| Crystal | Symmetry | Case | Functional | Result | measured |
|---|---|---|---|---|---|
| BeSnS₂ | P4̄m2 | - | HSE03 | calculated band gap 0.00 eV | - |
| plattnerite (lead dioxide) | - | - | MACE-MPA-0 (machine-learned potential) | volume 14.9 Å³/atom | volume 13.88 Å³/atom (diffraction) |
| Zn₂STe | P4̄m2 | +3.6% biaxial strain in the (001) plane, other dimensions held | optB86b-vdW | calculated band gap 0.84 eV | unstrained ZnS0.5Te0.5 (alloy): band gap 2.36 eV |
| half-Heusler NbRuSb | F4̄3m | - | PET-OMAD-S (machine-learned potential) | shear modulus (Hill average) 61.14 GPa; Young's modulus (Hill average) 163.5 GPa; elastic constant C11 251.4 GPa; elastic constant C12 125.1 GPa; elastic constant C44 59.85 GPa; Poisson's ratio (Hill average) 0.337 | - |
| In₂PSb | R3̄m | - | PBEsol | formation energy -0.01 eV/atom | - |
| rock-salt barium oxide | Fm3̄m | - | LDA | shear modulus (Hill average) 40.68 GPa; Young's modulus (Hill average) 105.5 GPa; elastic constant C11 155.9 GPa; elastic constant C12 51.34 GPa; elastic constant C44 34.37 GPa; highest zone-centre vibration of the computed cell 167.7 cm⁻¹ | shear modulus 36.7 GPa, C11 126.14 GPa (rock salt, 298 K), C12 50 GPa, C44 35.5 GPa (single crystal, 293 K, ultrasonic) |
| cubic Laves phase HfW₂ | - | -0.5% uniaxial strain along [111] | PBE | volume 18.4 Å³/atom | unstrained HfW2 (Fd-3m): volume 18.23 Å³/atom (diffraction) |
| Al₂SbP | P4̄m2 | - | PBEsol | calculated band gap 0.52 eV | - |